Calculations on PtCuAl3 [#164] with GGA-PBEsol (remark: doubtful: it includes the strain energy of another functional's geometry) yield a ΔHf of -0.61 eV/atom.
Calculations on CoHg5O6 [#156] with GGA-PBEsol yield a ΔHf of -0.27 eV/atom.
With GGA-PBE, we obtain for Sr3Zr2O7 [I4/mmm] (on the lattice of Sr3Ru2O7) an average nearest-neighbor distance ⟨dNN⟩ of 2.124 Å and a ⟨d⟩ from the Zr site to its 6 NNs of 2.011 Å.
With GGA-PBE, we obtain for WNi [#123] (-2.4% (001) biaxial strain) a lowest optical phonon frequency at Γ (imaginary shown as negative) of 178.0 cm^-1.
With GGA-PBEsol, we obtain for AuInSe2 [#156] a V/N of 27.6 Å³/atom.
Calculations on rutile GeO2 [P42/mnm] (+1% biaxial strain in the (001) plane) with GGA-PBE (remark: doubtful) yield a static dielectric constant ε0 of 16.5. When unstrained GeO2 (P42/mnm) is measured, the static permittivity is 14.5 (single crystal, in the basal plane, infrared reflectance).
With PBE+U, we obtain for BaGdCl5 [C2/c] a V/N of 26.8 Å³/atom.
With PET-MAD-S 1.6 (machine-learned potential), we obtain for GaBP2 [#156] a lowest optical phonon frequency at Γ (imaginary shown as negative) of 135.6 cm^-1.